Formula, Space group, Case, observed, Functional, Calculated maximum gap around the Fermi energy [eV], Calculated E_LUMO − E_HOMO [eV]
cadmium chloride, R-3m, "neutral Cd vacancy (V_Cd), calculated in a cell of 48 atoms", "undoped CdCl2 (R-3m): band gap 6.4 eV (single crystal, near-normal-incidence reflectance)", r²SCAN+D3(BJ), 3.996, 0.000
zirconia, Pca21, "neutral O vacancy (V_O) (4-fold site), calculated in a cell of 24 atoms", undoped ZrO2 (phase not stated): band gap 5.8 eV (indirect), DFT (PBE), 2.215, 1.122
wurtzite GaSb, P63mc, -, "GaSb (P63mc): band gap 0.84 eV (nanostructure, monochromated valence EELS onset)", DFT (r2SCAN), 0.380, 0.380
chalcopyrite zinc germanium phosphide, I-42d, "neutral Ge on the P site (Ge_P), calculated in a cell of 32 atoms", "undoped ZnGeP2 (chalcopyrite, I-42d): band gap 2.1 eV", DFT (PBE), 0.804, 0.000
MgH4As2O8, P-1, "P substituting for As (site 1 of 2), 1 in 4", -, DFT (PBE), 3.571, 3.571
MgCd4ZnSe6, Pm, "Te substitutional on Se (Te_Se) (site 2 of 6), 1/12 substitution", -, DFT (LDA), 0.625, 0.625
Ca2AsCl, P3m1, "S substitutional on Cl (S_Cl), 1/9 substitution", -, DFT (r2SCAN), 2.108, 0.000
ordered Cd0.5Mg0.5O, P3m1, -, -, hybrid DFT (HSE06), 2.182, 2.182
BaSrGa4Te8, C2, -, -, HSE06@PBE, 0.702, 0.702
NaAgCl2, P4/mmm, -, -, DFT (PBE), 1.211, 1.211
Pb2Sn4S3Se3, Pm, -, -, revTPSS, 0.905, 0.905
magnesium iodide, -, "Br substitutional on I (Br_I) in a sheet, 1/24 substitution", -, hybrid DFT (HSE06), 4.614, 4.614